Calculated properties

compound  space group  system  theory  result  experiment
Ba2Ni2Pt  P-3m1  -  r2SCAN  D_calc 6.496 g cm⁻³; mean distance to the closest neighbouring atom 2.595 Å; lattice parameter a 4.333 Å; lattice parameter c 9.232 Å; average nearest-neighbor distance around Ni (CN = 6) 2.539 Å; average nearest-neighbor distance around Pt (CN = 6) 2.517 Å  -
In2Al4N3Sb3  P3m1  -  r2SCAN  D_calc 4.984 g cm⁻³; mean distance to the closest neighbouring atom 2.211 Å; lattice parameter a 3.845 Å; lattice parameter c 19.38 Å; Sb-site bond length averaged over the 4 nearest neighbours 2.602 Å  -
YKSe2  P-3m1  -  PBEsol  D_calc 4.152 g cm⁻³; mean distance to the closest neighbouring atom 2.973 Å; lattice parameter a 4.115 Å; lattice parameter c 7.798 Å; K-site bond length averaged over the 6 nearest neighbours 3.311 Å  -
Ag3VTe4  P-43m  +1% biaxial strain in the (110) plane  HSE06  D_calc 5.304 g cm⁻³; mean distance to the closest neighbouring atom 2.638 Å; d_min(Ag–first shell) 2.746 Å; largest Ag–ligand distance in the first coordination shell 2.755 Å; strain component in the direction normal to (110) -0.890 %  -
ZrZnGe2  P4/nmm  -  PBEsol  D_calc 7.492 g cm⁻³; mean distance to the closest neighbouring atom 2.679 Å; lattice parameter a 3.808 Å; lattice parameter c 9.226 Å; Zn-site bond length averaged over the 8 nearest neighbours 2.660 Å  -
YRh3Al2  P6/mmm  -  r2SCAN  D_calc 7.479 g cm⁻³; mean distance to the closest neighbouring atom 2.585 Å; lattice parameter a 5.590 Å; lattice parameter c 3.705 Å; Rh-site bond length averaged over the 8 nearest neighbours 2.626 Å  -
Ga2Te2BrI  Cm  -  HSE06+D3  D_calc 4.652 g cm⁻³; mean distance to the closest neighbouring atom 2.492 Å; lattice parameter a 15.60 Å; length of lattice vector b 4.132 Å; lattice parameter c 7.321 Å; β angle of the conventional unit cell 114.5 degrees  -
Y2Ga2AlBAs6  C2  -  HSE06  D_calc 4.550 g cm⁻³; mean distance to the closest neighbouring atom 2.397 Å; lattice parameter a 5.826 Å; length of lattice vector b 17.90 Å; lattice parameter c 5.631 Å; β angle of the conventional unit cell 90.66 degrees  -
CaCu2GeS4  I222  -  r2SCAN  D_calc 3.743 g cm⁻³; mean distance to the closest neighbouring atom 2.316 Å; lattice parameter a 5.883 Å; length of lattice vector b 5.885 Å; lattice parameter c 9.431 Å; Cu-site bond length averaged over the 5 nearest neighbours 2.623 Å  -
MgScIrPt  F-43m  -  r2SCAN  D_calc 11.80 g cm⁻³; mean distance to the closest neighbouring atom 2.753 Å; lattice parameter a 6.358 Å; Pt-site bond length averaged over the 8 nearest neighbours 2.753 Å  -
Sr2CuO2F2  I4/mmm  -  r2SCAN  D_calc 5.191 g cm⁻³; mean distance to the closest neighbouring atom 2.233 Å; lattice parameter a 3.827 Å; lattice parameter c 13.49 Å; Sr-site bond length averaged over the 9 nearest neighbours 2.676 Å  -
ZrCuAg2  I-4m2  -  r2SCAN  D_calc 9.059 g cm⁻³; mean distance to the closest neighbouring atom 2.804 Å; lattice parameter a 4.579 Å; lattice parameter c 6.478 Å; Cu-site bond length averaged over the 12 nearest neighbours 2.949 Å  -
PbHg2MgTe3S  P1  -  PBEsol  D_calc 6.880 g cm⁻³; mean distance to the closest neighbouring atom 2.650 Å; lattice parameter a 6.067 Å; length of lattice vector b 6.321 Å; lattice parameter c 7.390 Å; average nearest-neighbor distance around Te (CN = 4) 2.903 Å  -
HfZr2ScGa4Sb4  Imm2  -  r2SCAN  D_calc 7.445 g cm⁻³; mean distance to the closest neighbouring atom 2.849 Å; lattice parameter a 5.616 Å; length of lattice vector b 5.616 Å; lattice parameter c 16.57 Å; average nearest-neighbor distance around Sc (CN = 9) 2.989 Å  -
Sc2Pd3Pt  R-3m  -  r2SCAN  D_calc 9.730 g cm⁻³; mean distance to the closest neighbouring atom 2.770 Å; lattice parameter a 5.225 Å; lattice parameter c 13.09 Å; Pd-site bond length averaged over the 12 nearest neighbours 2.860 Å  -
TiNb2B6  R-3m  -  r2SCAN  D_calc 6.119 g cm⁻³; mean distance to the closest neighbouring atom 1.979 Å; lattice parameter a 5.337 Å; lattice parameter c 9.854 Å; Ti-site bond length averaged over the 12 nearest neighbours 2.418 Å  -
LiNaMoO4  I-4  -  r2SCAN  D_calc 2.823 g cm⁻³; mean distance to the closest neighbouring atom 1.879 Å; lattice parameter a 5.225 Å; lattice parameter c 8.180 Å; Na-site bond length averaged over the 4 nearest neighbours 2.331 Å  -
NbAgCo3Ni  R3m  -  PBEsol  D_calc 9.885 g cm⁻³; mean distance to the closest neighbouring atom 2.473 Å; lattice parameter a 4.672 Å; lattice parameter c 11.63 Å; average nearest-neighbor distance around Co (CN = 6) 2.345 Å; average nearest-neighbor distance around Ni (CN = 6) 2.361 Å  -
SrCaNi2Ag2Si4  C222  -  r2SCAN  D_calc 5.399 g cm⁻³; mean distance to the closest neighbouring atom 2.586 Å; lattice parameter a 5.943 Å; length of lattice vector b 9.937 Å; lattice parameter c 5.971 Å; average nearest-neighbor distance around Ca (CN = 16) 3.230 Å  -
NaPN2  Fd-3m  -  PBEsol  D_calc 2.695 g cm⁻³; mean distance to the closest neighbouring atom 1.967 Å; lattice parameter a 7.393 Å; Na-site bond length averaged over the 20 nearest neighbours 3.119 Å  -
BaCa3ZnTe5  Cm  -  PBEsol  D_calc 4.978 g cm⁻³; mean distance to the closest neighbouring atom 2.999 Å; lattice parameter a 14.78 Å; length of lattice vector b 4.396 Å; lattice parameter c 11.18 Å; β angle of the conventional unit cell 118.0 degrees  -
RbOsF6  R-3  -  HSE06  D_calc 4.624 g cm⁻³; mean distance to the closest neighbouring atom 2.024 Å; lattice parameter a 7.837 Å; lattice parameter c 7.893 Å; Rb-site bond length averaged over the 12 nearest neighbours 3.127 Å  a = 7.64 Å (powder X-ray diffraction)
Li2MgHgBi2  P-4m2  -  r2SCAN  D_calc 6.844 g cm⁻³; mean distance to the closest neighbouring atom 2.948 Å; lattice parameter a 4.845 Å; lattice parameter c 6.789 Å; Bi-site bond length averaged over the 8 nearest neighbours 2.958 Å  -
LiO2Cl  C2/c  -  PBEsol  D_calc 2.580 g cm⁻³; mean distance to the closest neighbouring atom 1.713 Å; lattice parameter a 6.008 Å; length of lattice vector b 6.148 Å; lattice parameter c 5.940 Å; β angle of the conventional unit cell 119.2 degrees  -